First-principles data

[Stillinger-Weber (force field)] Zn5HgS6 in Pm: bulk elastic modulus = 83 GPa
[LDA] gray antimony (Sb), (11-20)-oriented surface, t_film = 8.8 Å: work function Φ = 4.59 eV; vs lab value: Sb (R-3m): work function 4.55 eV (polycrystal, preferred literature value)
[rev-vdW-DF2] Bi2GeTe4 in R3m, two-dimensional (2D) nanosheet, 1 monolayer: average nearest-neighbor distance = 3.030 Å, out-of-plane distance between the outermost atoms = 11.33 Å, a-axis lattice constant = 4.308 Å
[GFN1-xTB (tight binding)] Al3InAs4 in P-43m: mixing enthalpy with respect to F-43m InAs and F-43m AlAs = -197.6 meV atom⁻¹
[PBEsol] BaNi2As2 in C2/m, (001) surface, 11.7 Å film: work function Φ = 4.23 eV
[PBE] vacancy-ordered double perovskite Cl6Cs2Sn, Sc_Sn, 1 of 4 replaced: cell spin magnetic moment = 1 Bohr magnetons, largest atomic spin magnetic moment = 0.107 Bohr magnetons
[PBEsol] CsF6KPd in F-43m: V/N = 18.2 Å^3/atom
[PW91] pyrochlore La2O7Ti2 in Fd-3m: V/N = 13.2 Å^3/atom; vs lab value: La2O7Ti2 (P21): volume 12.65 Å³/atom (diffraction)
[RPBE] Hf2O8SiSn in Pmm2 (remark: doubtful: it includes the strain energy of another functional's geometry): mixing enthalpy with respect to Pmma HfSiO4 and Pmma HfSnO4 = 0.929 meV atom⁻¹
[PBEsol] Fe3Ni5Pt4 in P2/m: N(E) within ~0.4 eV of E_F = 0.936 states/eV per atom, spin polarization ratio near the Fermi energy = -48.03 %, largest atomic spin magnetic moment = 3.043 Bohr magnetons
[PBE] (100) NiPdSi2 surface in Pmn2_1, t_film = 5.1 Å: average nearest-neighbor distance = 2.301 Å, slab thickness d between the centres of the outermost atoms = 3.440 Å, smallest interatomic separation = 2.250 Å
[PBE] CdSiO3 in R32: formation energy = -1.78 eV/atom; vs lab value: CdSiO3 (monoclinic, P21/c): formation enthalpy -1189 kJ/mol (298 K)
[MS2] (110) AlNbRu2 surface in P4/mmm, t_film = 4.3 Å: work function Φ = 4.62 eV
[LDA] Sc2Ge2S5 in P-3m1, sheet, 2 layers: VBM depth below vacuum = 6.03 eV
[PBE] La2Ni2In in P4/mbm, (101) surface, 3.5 Å film: γ_surf = 1.00 J/m²
[LDA] (001) anatase-type O2Zr surface in I4_1/amd, t_film = 8.1 Å: VBM depth below vacuum = 6.29 eV
[LDA] (11-20) SSe2Zn3 surface in P3m1, t_film = 4.0 Å (remark: doubtful: it includes the strain energy of another functional's geometry): γ_surf = 0.51 J/m²
[LDA] orthorhombic PdS2: N(E) within ~0.4 eV of E_F = 0.187 states/eV per atom
[r²SCAN] (001) MoSi4W surface in I4_1/amd, t_film = 11.7 Å: work function Φ = 4.59 eV
[r2SCAN+D3(BJ)] (11-20) Cl2CuNa surface in P3m1, t_film = 6.1 Å: VBM depth below vacuum = 4.79 eV
[PBE0+D3(BJ)] Na3Ag2Cl5 in Immm, (010) surface, 5.5 Å film: computed lowest direct bandgap = 4.528 eV
[WC] NiSi, (001)-cut slab, approximately 8 Å thick, with Al on the outermost Si sites (remark: doubtful): N(E) within ~0.2 eV of E_F = 0.376 states/eV per atom
[PET-MAD-S 1.6 (machine-learned potential)] Al7As4Ga2InSb6 in Pm: bulk elastic modulus = 56 GPa
[PBE] GeO8Si3 in P3m1: formation energy = -2.45 eV/atom
[r2SCAN+rVV10] Al3As5Ga3Sb in P3m1, As_Sb^{0}, relative to the pure elements, supercell of 48 atoms (remark: doubtful: it includes the strain energy of another functional's geometry): formation enthalpy = -0.66 eV
[SevenNet-l3i5 (machine-learned potential)] Al5AsP4 in R3m: G_H = 39.34 GPa, E_Hill = 101.9 GPa, C11 = 146.2 GPa, C12 = 57.89 GPa, C13 = 45.80 GPa, C33 = 153.8 GPa
[HSE06@PBE] Ga3Al2Sb5 in Imm2: computed VBM–CBM gap = 1.14 eV; vs lab value: Al0.4Ga0.6Sb (alloy, F-43m): band gap 1.16 eV (300 K, cast ingot, p-type 8.6e17 to 2.8e18 cm-3, optical)
[PBE0@PBE] (11-20) N2SiZn surface in P3m1, t_film = 6.1 Å: computed lowest direct bandgap = 3.405 eV
[LDA] (11-20) In2NP surface in P3m1, t_film = 3.8 Å: VBM depth below vacuum = 5.60 eV
[r²SCAN] (11-20) GaInSb2 surface in P3m1, t_film = 4.5 Å: computed VBM–CBM gap = 1.55 eV; vs lab value: bulk Ga0.5In0.5Sb (alloy, F-43m): band gap 0.34 eV
[PBEsol] O6Si2Sn in C2, V_Sn^{0}, 36 atoms/cell: cell spin magnetic moment = 4 Bohr magnetons, largest atomic spin magnetic moment = 0.668 Bohr magnetons
[PBE] spinel Sn3N4 in Fd-3m, neutral N vacancy, 28-atom cell, Sn-rich: formation enthalpy = 1.41 eV